Simulation summary

1. orthorhombic perovskite SrZrO3 (space group Pnma), with r2SCAN cell and atomic positions: r2SCANh theoretical band gap 5.15 eV
2. KZn4(BO3)3 (space group P2/c), with r2SCAN cell and atomic positions: r2SCAN with independent particles and HSE06's gap, where absorption reaches 1 per μm theoretical optical gap 5.43 eV
3. Heusler Co2TiSn: BLYP lattice constant a 6.177 Å; vs observed: a = 6.077 Å
4. antifluorite K2O: HSE06+D3 theoretical band gap 3.40 eV
5. Heusler Ru2TiSi: PBE0 theoretical least direct gap 1.88 eV
6. kesterite-type Cu2ZnGeSe4: PBEsol lattice constant a 5.561 Å, lattice constant c 11.066 Å; vs observed: a = 5.603, c = 11.045 Å (kesterite)
7. CdI2-type TiCl2: LAK (remark: it relaxed far from the starting structure) lattice constant a 3.726 Å, lattice constant c 5.808 Å; vs observed: a = 3.561, c = 5.875 Å
8. YAuGe (yttrium gold germanide) (space group P6_3mc): B3LYP energy of formation -0.89 eV/atom
9. LBO (LiB3O5): PET-OMat (a learned potential that was trained on PBE), at its own relaxed structure and not DFT's volume 9.2 Å³/atom; vs observed: volume = 8.91 Å³/atom (273 K, diffraction)
10. KBaB5O9 (space group P2_1/c): revPBE energy of formation -2.43 eV/atom
11. B2 MgAg (space group Pm-3m): r²SCAN cohesive energy 2.50 eV per atom
12. paraelectric SbSI (space group Pnma), at the r2SCAN+rVV10 geometry: r2SCANh theoretical band gap 2.36 eV; vs observed: optical gap = 1.95 eV (paraelectric, 300 K, optical absorption edge)
13. EuSe2 (europium selenide) (space group I4/mcm): PBE+D3 energy of formation -1.43 eV/atom
14. Li2EuGeS4 (space group I-42m): r2SCAN0 spin moment of Eu 6.94 μB
15. CsLaP4O12 (space group P21): r2SCANh lattice constant a 7.253 Å, lattice constant b 9.324 Å, lattice constant c 8.870 Å, cell angle β 99.37 degrees
16. KOs2O6 (space group Fd-3m): r2SCAN+rVV10 (remark: in its own antiferromagnetic order) net moment 0.00 μB/atom